Computed values

MgZn4O5 (space group R3m) (pressure: 20 GPa) was studied in GGA-PBEsol, where its V/N equals 10.6 Å³/atom.

Within PBE+D3(BJ), W4Se5Te3 (space group P3m1) (-2.25% strain applied along the [1-100] axis) is found to have a V/N of 21.1 Å³/atom.

Within PBE+D3, rock-salt cadmium sulfide (space group Fm-3m) is found to have a V/N of 20.1 Å³/atom. Experimentally, CdS (F-43m) has a volume of 24.81 Å³/atom (diffraction).

Within GGA-PBE, Ge2Sb2S2Te3 (space group Cm) (pressure: 4 GPa) is found to have a V/N of 26.5 Å³/atom.

Within GGA-PBEsol, Sr2PbZrO6 (space group Fm-3m) is found to have a V/N of 14.6 Å³/atom.

BaCu2PBr (space group I4mm) was studied in GGA-PBE, where its V/N equals 24.8 Å³/atom.

CsCl-type LaZn (ε_biax = -3% in the (111) plane) was studied in GGA-PBE, where its V/N equals 25.5 Å³/atom. As measured, unstrained LaZn (Pm-3m) has a volume of 26.37 Å³/atom (diffraction).

Cd3SSe2 (space group I-4m2) was studied in SevenNet-0 (machine-learned potential), where its V/N equals 28.7 Å³/atom.

Within rev-vdW-DF2, TaMoSe3Te (space group P3m1) (-0.5% strain applied along the [1-100] axis) is found to have a V/N of 22.4 Å³/atom.

Within PET-OMat-S (machine-learned potential), MgO2 (space group Pa-3) is found to have a V/N of 9.8 Å³/atom.

Within rSCAN, δ′-niobium nitride is found to have a V/N of 10.9 Å³/atom. Measurements on it find a volume of 10.55 Å³/atom (diffraction).

Within GGA-PBE, GeSi3O8 (space group Cmmm) (-0.75% strain applied along the [010] axis) is found to have a V/N of 8.4 Å³/atom.

Ga2AlB3N6 (space group P3m1) was studied in rev-vdW-DF2, where its V/N equals 10.0 Å³/atom.

Within PET-OMat-S (machine-learned potential), NbRuCo2 (space group Pmm2) (-0.5% strain applied along the [100] axis) is found to have a V/N of 13.1 Å³/atom.

Within PET-OMat-S (machine-learned potential), BaZrTe3 (space group P6_3/mmc) is found to have a V/N of 35.1 Å³/atom.

Within revTPSS, In2AlSbAs2 (space group Imm2) is found to have a V/N of 28.6 Å³/atom.

Within PBE+D4, rhombohedral indium monoselenide is found to have a V/N of 29.5 Å³/atom.

Within PET-OMat-S (machine-learned potential), Hg2CuTi-type Ti2CoSi is found to have a V/N of 13.6 Å³/atom.

Within GGA-PBE, lead titanate (space group Amm2) (ε_biax = -1% in the (001) plane) is found to have a V/N of 12.8 Å³/atom. As measured, unstrained PbTiO3 (P4mm) has a volume of 12.63 Å³/atom (diffraction).

Within PBE+U, Rb2K2Mn2O5 (space group P21/c) is found to have a V/N of 19.2 Å³/atom.

Within DFT-LDA, AuCuAl2O4 (space group P-6m2) (pressure: 9 GPa) is found to have a V/N of 9.8 Å³/atom.

KSrNbSbO6 (space group F-43m) was studied in MACE-MPA-0 (machine-learned potential), where its V/N equals 14.1 Å³/atom.

Within GGA-PBE, LiF2H (space group R-3m) (ε_biax = -2% in the (0001) plane) is found to have a V/N of 8.5 Å³/atom.

Within GGA-PBE, Y2GeSnO7 (space group Cm) is found to have a V/N of 15.3 Å³/atom.